First-principles data

Crystal	Symmetry	Theory	Remark	ΔE$_{f}$ [eV atom⁻¹]	experiment
Ta2IrCo5	Amm2	GGA-PBEsol	-	-0.33	-
Pb$_{3}$HgSnS$_{5}$	I4mm	GGA-PBEsol	-	-0.42	-
Ga$_{3}$AlIn$_{2}$N$_{6}$	P31m	PW91	doubtful: it includes the strain energy of another functional's geometry	-0.55	-
BiTaTe$_{4}$	Pmn2$_{1}$	optB86b-vdW	doubtful: it includes the strain energy of another functional's geometry	-0.16	-
gallium antimonide (GaSb)	Pmmn	LDA	doubtful: it includes the strain energy of another functional's geometry	0.06	GaSb (F-43m): formation enthalpy -41.9 kJ/mol
GaInO3	Cm	GGA-PBE	-	-1.62	-
Cd$_{8}$SSe$_{3}$Te$_{4}$	C2/m	PET-MAD-S 1.6 (machine-learned potential)	-	-0.52	-
In$_{4}$Te$_{2}$SeS	P3m1	MACE-MPA-0+D3(BJ) (machine-learned potential)	-	-0.38	-
silica (SiO$_{2}$)	Fddd	GGA-PBE	-	-2.79	SiO2 (cristobalite): formation enthalpy -909.5 kJ/mol (298 K)
Ca2HfRuO6	No. 12	LAK	doubtful: it includes the strain energy of another functional's geometry	-2.94	-
HgLi$_{5}$	P$\bar{6}$m2	r²SCAN	-	-0.09	-
Mg6SeTe5	Cm	PBE+D3	doubtful: it includes the strain energy of another functional's geometry	-0.93	-
NiAuAg2In2	P3m1	GGA-PBEsol	-	-0.06	-
SnGeSbGaSe$_{5}$	P3m1	rVV10	-	-0.32	-
α-lithium gallate	-	GGA-PBE	-	-1.94	-
hafnium titanate (HfTiO$_{4}$)	P$\bar{4}$m2	r²SCAN	-	-3.43	HfTiO4 (orthorhombic alpha-PbO2 type, disordered, Pbcn): formation enthalpy -2034 kJ/mol (powder, 298 K, oxide-melt solution calorimetry with tabulated oxide enthalpies)